Computed values

Calculations on BSF (space group P2_1/m, No. 11) with HSE06+D3 yield an atomic volume of 16 Å³/atom.
With AM05, we obtain for CdTiMg2 (space group P4/mmm, No. 123) (remark: not the ground state) a near-Fermi-level density of states (DOS, window half-width ≈ 0.2 eV) of 0.978 states/eV per atom, a Fermi velocity averaged over the Fermi surface of 2.988 10⁵ m/s and a maximum atom-resolved spin moment of 0.000 Bohr magnetons.
With PET-MAD-S 1.6 (machine-learned potential), we obtain for Cd2Si2AsP3 (space group C2) (on the lattice of Cd2Ge2AsP3) a lowest optical phonon frequency at Γ (imaginary shown as negative) of 67.78 cm⁻¹.
Calculations on BeTe (space group P-3m1, No. 164) with MACE-MPA-0+D3(BJ) (machine-learned potential) yield an atomic volume of 23 Å³/atom.
Calculations on RbK2Nb3O9 (space group P3m1) with v2-sregTM (remark: doubtful) yield a hole conductivity effective mass (directional harmonic mean) of 1.714 m_0.
With GGA-PBEsol, we obtain for BaHBrCl (space group Pm, No. 6) (at 4 GPa) a lowest optical phonon frequency at Γ (imaginary shown as negative) of 49.19 cm⁻¹.
Calculations on CdLiPSe4 (space group I-4, No. 82) with PET-OMat-S (machine-learned potential) yield a bulk modulus of 20 GPa.
When AuTi (Pmma) is measured, the ordered moment is 0.15 μB (for Ti, at 2 K, by neutron diffraction, on a polycrystal). Calculations on B19 AuTi martensite with LAK yield a near-Fermi-level density of states (DOS, window half-width ≈ 0.2 eV) of 0.708 states/eV per atom, a Fermi velocity averaged over the Fermi surface of 3.810 10⁵ m/s, a spin polarization near the Fermi level of 3.25 % and a maximum atom-resolved spin moment of 0.962 Bohr magnetons.
With r²SCAN, we obtain for BiSrNa (space group F-43m, No. 216) (remark: doubtful) a hole conductivity effective mass (directional harmonic mean) of 2.806 m_0.
With PET-OMat-S (machine-learned potential), we obtain for SnPb2MgSe4 (space group C2/m, No. 12) a polycrystalline shear modulus in the Voigt-Reuss-Hill approximation of 23.14 GPa, a VRH Young's modulus of 59.93 GPa, a Voigt-Reuss-Hill Poisson ratio ν_VRH of 0.295, a longitudinal sound velocity vl (polycrystalline) of 3.458 km/s, an isotropic aggregate VS of 1.864 km/s and an elastic-constant Debye temperature TD of 205.9 K.
Calculations on Ca2BiI (space group R-3m) with PBEsol+D3 yield a calculated minimum vertical band gap of 1.114 eV.
Calculations on LiCa2SrN (space group P4/mmm, No. 123) with GGA-PBEsol (remark: without LO-TO splitting) yield a highest-frequency Γ mode without LO–TO splitting of 277 cm⁻¹.
Calculations on ordered Mg0.25Cd0.75Se (space group P-43m, No. 215) with WC yield an atomic volume of 28 Å³/atom.
Calculations on Fe6Ti3TaSc2 (space group I4mm, No. 107) with PET-OMat-S (machine-learned potential) yield an E_form of -0.3 eV per atom.
With WC, we obtain for Bi2N (space group I4_1/amd, No. 141) a near-Fermi-level density of states (DOS, window half-width ≈ 0.2 eV) of 0.373 states/eV per atom.
With GGA-PBEsol, we obtain for K2TiH5 (space group P4/mmm) a near-Fermi-level density of states (DOS, window half-width ≈ 0.4 eV) of 0.492 states/eV per atom.